| Formula | Space group | Case | Functional | Result | experimental value |
|---|---|---|---|---|---|
| diamond (C) | - | As–B complex (As$_\text{C}$–B$_\text{C}$) | HSE06 | binding energy E$_b$ for Fermi energy at the valence band edge (> 0 is attractive) 0.97 eV; binding energy E$_b$ for Fermi energy at mid-gap (> 0 is attractive) 0.97 eV; binding energy E$_b$ for Fermi energy at the conduction band edge (> 0 is attractive) 0.76 eV; binding energy E$_b$ for neutral defects (> 0 is attractive) 6.06 eV | - |
| α-Si$_3$N$_4$ | - | Cr on the Si site (Cr$_\text{Si}$), site 6c at 0.08 0.51 0, in the growth that favours it most | r²SCAN with HSE06 band edges | defect formation energy at the valence band maximum (q = +2) 0.71 eV; defect formation energy at the valence band maximum (q = +1) 0.77 eV; defect formation energy at the valence band maximum (q = 0) 1.66 eV; defect formation energy at the valence band maximum (q = -1) 5.03 eV; defect formation energy at the valence band maximum (q = -2) 9.89 eV; defect formation energy at the valence band maximum (q = -3) 16.11 eV | - |
| HgCN2 | P21/c | (010) surface, ending in CN2 over Hg, from the bulk band edges | HSE06 | conduction band minimum below the vacuum level 4.1 eV | - |
| YIn3S6 | P21/m | Y on In's site, site 2e at 0.98 0.25 0.7 | r²SCAN with HSE06 band edges | (+/0) defect level above the top of the valence band 0.06 eV; (+/0) defect level below the bottom of the conduction band 1.91 eV | - |
| Ca3 Co2 O6 | C2/c | (11-1) facet, terminated by 2 Ca, with 2 O beneath | r²SCAN+U | average surface stress (f$_{xx}$ + f$_{yy}$)/2 (positive in tension) 1.1 N/m | - |
| Mg1 Si2 Yb2 | P4/mbm | (100) facet, Mg-terminated, with Si beneath | r2SCAN | vacuum work function 3.8 eV | - |
| NiAs-type CrSb | P6$_3$/mmc | (0001) facet, Cr-terminated, with Sb beneath | r2SCAN | vacuum work function 3.3 eV | - |
| K2NiF4-type Sr$_2$SnO$_4$ | I4/mmm | - | r2SCAN | theoretical bandgap energy 3.6 eV | Sr2SnO4 (Cmce): optical gap 4.6 eV (roughly, at an unstated temperature, by optical absorption) |